Calculated properties

TiSiO4 (titanium orthosilicate) [F-43m] by r²SCAN+D3(BJ)-ATM (remark: doubtful) → hole conductivity effective mass (directional harmonic mean) 1.653 m_e
CdZn3O4 [Imm2] by DFT (PBEsol) (remark: doubtful: the gap is so narrow that the bands may be inverted) → hole conductivity effective mass (directional harmonic mean) 1.012 m_e
Ta3VSe16I2 [F222] by DFT (PBE) (remark: doubtful: the gap is so narrow that the bands may be inverted) → hole conductivity effective mass (directional harmonic mean) 0.284 m_e
ScGe2SbSe5 [P3m1] by DFT (PBE) → hole conductivity effective mass (directional harmonic mean) 0.754 m_e
BaPbZr2O6 [Pmm2], (001) in-plane biaxial strain of -1.5% by rSCAN (remark: doubtful) → hole conductivity effective mass (directional harmonic mean) 1.918 m_e
ZrTiO4 [P4/nbm] by GLLB-SC (remark: doubtful) → hole conductivity effective mass (directional harmonic mean) 4.817 m_e
W2Mo2S7Se [P3m1], +2% biaxial strain in the (0001) plane, other dimensions held by DFT (PBEsol) (remark: doubtful: the gap is so narrow that the bands may be inverted) → hole conductivity effective mass (directional harmonic mean) 0.763 m_e
InAl3O6 [R-3] by DFT (PBEsol) (remark: doubtful) → hole conductivity effective mass (directional harmonic mean) 1.335 m_e
MgPbS2 [Pmmn] by GLLB-SC → hole conductivity effective mass (directional harmonic mean) 0.443 m_e
Mg2Cd2ZnHgTe6 [C2], +1% biaxial strain in the (100) plane, other dimensions held by PBE+D3(BJ) → hole conductivity effective mass (directional harmonic mean) 0.161 m_e
Mg3Pb3Zn2S8 [C2/m] by DFT (PBE) → hole conductivity effective mass (directional harmonic mean) 0.369 m_e
Mg6SSe3Te2 [P3m1] by DFT (PBEsol) → hole conductivity effective mass (directional harmonic mean) 0.512 m_e
Rb2S3 (dirubidium trisulfide) [Cmc21] by DFT (PBE) → hole conductivity effective mass (directional harmonic mean) 2.885 m_e
Sc2Ge2Te5 [P-3m1], [0001] axis strained uniaxially by -2.4% by rev-vdW-DF2 → hole conductivity effective mass (directional harmonic mean) 0.430 m_e, strain energy 2.614 meV per atom, uniaxial normal stress (compression negative) -1.212 GPa
SrCaTi2O6 [Fm-3m] by r2SCAN meta-GGA (remark: doubtful) → hole conductivity effective mass (directional harmonic mean) 1.155 m_e
In3Ga2AlP6 [Cm], [100] axis strained uniaxially by +2% by DFT (PBEsol) → hole conductivity effective mass (directional harmonic mean) 0.189 m_e, strain energy 3.384 meV per atom, uniaxial normal stress (compression negative) 2.436 GPa
Mg3Zn3SSe5 [P3m1], on the lattice of Cd3Zn3SSe5 by LAK → hole conductivity effective mass (directional harmonic mean) 0.539 m_e
K2Be2AsP [P-6m2] by DFT (PBE) → hole conductivity effective mass (directional harmonic mean) 0.377 m_e
HfSnO4 [P-4m2] by DFT (PBE) → hole conductivity effective mass (directional harmonic mean) 1.722 m_e
HfSn2SiO8 [Pmmm] by DFT (PBE) → hole conductivity effective mass (directional harmonic mean) 2.184 m_e
AgSbTi2O6 [R3], (0001) in-plane biaxial strain of -2.25% by LDA+U (remark: doubtful: it relaxed to a cell whose proportions differ from the given one's by over 8%) → hole conductivity effective mass (directional harmonic mean) 1.577 m_e, strain energy 8.467 meV per atom, average in-plane stress (tensile positive) -4.942 GPa
MgCd2Zn2S5 [R3m], P = 6 GPa by rVV10+U → hole conductivity effective mass (directional harmonic mean) 0.489 m_e
HfZrS4 [P-3m1] by DFT-LDA → hole conductivity effective mass (directional harmonic mean) 0.610 m_e
MgF2 (magnesium difluoride) [Pa-3], P = 20 GPa by DFT (PBE) (remark: doubtful) → hole conductivity effective mass (directional harmonic mean) 2.560 m_e
MgZnPI [P3m1], P = 4 GPa by DFT (PBE) → hole conductivity effective mass (directional harmonic mean) 0.554 m_e
AgCu3O2 [R-3m] by DFT (PBEsol) → hole conductivity effective mass (directional harmonic mean) 0.486 m_e
HfZrSnGeO8 [Pm], [001] axis strained uniaxially by -1.5% by DFT (PBE) → hole conductivity effective mass (directional harmonic mean) 1.814 m_e
CuSbC2O6 [R-3], P = 3 GPa by DFT (PBEsol) → hole conductivity effective mass (directional harmonic mean) 2.331 m_e
GaP (gallium monophosphide) by DFT (PBEsol) → hole conductivity effective mass (directional harmonic mean) 0.207 m_e, Voigt–Reuss–Hill shear modulus 53.23 GPa, isotropic Young's modulus in the Voigt–Reuss–Hill (VRH) scheme 132.0 GPa, C11 134.5 GPa, C12 59.62 GPa; vs measured: hole mass 0.5 m_e (298 K), shear modulus 55.3 GPa (isotropic average of measured elastic constants), Young's modulus 142 GPa, C11 140.5 GPa (zinc blende, 300 K), C12 62.03 GPa
Sc4AlN5 [Immm] by r²SCAN+rVV10 → hole conductivity effective mass (directional harmonic mean) 0.382 m_e
InGaO3 [Cm], +1.5% uniaxial strain along [010] by vdW-DF-C09 (remark: doubtful) → hole conductivity effective mass (directional harmonic mean) 3.687 m_e
Al2SnO5 [Cmcm] by AM05 (remark: doubtful) → hole conductivity effective mass (directional harmonic mean) 1.633 m_e